formula	symmetry	system	experiment	theory	calculated E_gap [eV]
TiGeSi	Fdd2	+1% uniaxial strain along [010]	-	DFT (PBE)	0.00
RhCuAl2	P4mm	-	-	DFT (PBE)	0.00
TiV4Mo	F-43m	-	-	DFT (PBEsol)	0.00
Mg2GeSiO6	R3	-	-	HSE06@PBE	6.54
TaNO	C2/m	+3% biaxial strain in the (001) plane	unstrained TaNO (C2/m): optical gap 2.15 eV (roughly, at an unstated temperature)	GLLB-SC	4.01
In2GaP2As	P3m1	-	-	PBE0	1.57
Ga2Al2SbAs3	Amm2	+1.5% uniaxial strain along [010]	-	DFT (r2SCAN)	0.73
Hf2CN	C2/m	C2/m order	-	r2SCAN+rVV10	0.00